{"compound": "In3Ga2P2Sb3", "space_group": "C2", "system": "+1.6% biaxial (010) strain at constant perpendicular cell length", "method": "DFT-HSE06", "calculated band gap [eV]": 0.62}
{"compound": "CaPb3F8", "space_group": "Pm-3m", "method": "HSE12", "calculated band gap [eV]": 6.14}
{"compound": "NbNiPt", "space_group": "C2/c", "method": "DFT-r2SCAN", "calculated band gap [eV]": 0.00}
{"compound": "MgZnO2", "space_group": "P-4m2", "system": "under biaxial strain of +1% in the (001) plane", "method": "DFT-PBEsol", "calculated band gap [eV]": 1.66, "experiment": "MgZnO2 (alloy, P63mc): band gap = 4.5 eV (film)"}
{"compound": "SnPt2S4Se2", "space_group": "P3m1", "system": "+3% uniaxial strain along [1-100]", "method": "optB88-vdW", "calculated band gap [eV]": 0.25}
{"compound": "NiC2N2Se2", "space_group": "C2/m", "method": "DFT-HSE06", "calculated band gap [eV]": 2.23}
{"compound": "MoOBr2I2", "space_group": "C2/m", "system": "under biaxial strain of -0.75% in the (001) plane", "method": "r2SCAN+rVV10", "calculated band gap [eV]": 0.00}
{"compound": "Mg4InGaAs2N8", "space_group": "Pm", "method": "DD-RSH-CAM", "calculated band gap [eV]": 3.95}
{"compound": "HfTa2WO10", "space_group": "P4mm", "system": "+5.4% [110]/[001] shear strain", "method": "DFT-HSE06", "calculated band gap [eV]": 3.24}
{"compound": "Lu2PtAl", "space_group": "Amm2", "method": "BEEF-vdW", "calculated band gap [eV]": 0.00}
{"compound": "TiNH", "space_group": "F-43m", "method": "DFT-r2SCAN", "calculated band gap [eV]": 0.66}
{"compound": "NbTiGe", "space_group": "I4/mmm", "method": "DFT-HSE06", "calculated band gap [eV]": 0.00}
{"compound": "Sn2PdTeS4Se", "space_group": "P1", "method": "HSE06+D3(BJ)", "calculated band gap [eV]": 1.06}
{"compound": "Mg2LaAs2", "space_group": "P-3m1", "method": "DFT-r2SCAN", "calculated band gap [eV]": 0.00}
{"compound": "Ca3Bi2", "space_group": "R-3", "method": "HISS+SOC", "remark": "doubtful: the gap is so narrow that the bands may be crossed or inverted", "calculated band gap [eV]": 0.11}
{"compound": "Si2STe3", "space_group": "Cm", "method": "evGW0@r2SCAN", "calculated band gap [eV]": 2.00}
{"compound": "Sc3In2GaN6", "space_group": "P3m1", "method": "DFT-r2SCAN", "calculated band gap [eV]": 1.62}
{"compound": "Ba2ZnTeO6", "space_group": "Fm-3m", "method": "MS2", "calculated band gap [eV]": 1.17, "experiment": "Ba2ZnTeO6 (12-layer polytype, R-3m): band gap = 3.52 eV (powder, UV-visible absorption)"}
{"compound": "Ba2MgTe2Cl2", "space_group": "I4/mmm", "method": "DD-RSH-CAM", "calculated band gap [eV]": 2.83}
{"compound": "Nb3W2Mo", "space_group": "Amm2", "method": "DFT (LDA)", "calculated band gap [eV]": 0.00}
{"compound": "AgHg2GaSe4", "space_group": "I-42m", "method": "DFT-HSE06", "calculated band gap [eV]": 0.58}
{"compound": "Rb2BaCd2O4", "space_group": "C2/m", "system": "on the lattice of Cs2BaCd2O4", "method": "DFT-HSE06", "calculated band gap [eV]": 2.61}
{"compound": "InGa2Sb3", "space_group": "C222_1", "method": "SOGGA11-X", "calculated band gap [eV]": 1.75}
{"compound": "Cs2NaZnF6", "space_group": "Fm-3m", "method": "DFT-r2SCAN", "calculated band gap [eV]": 0.00}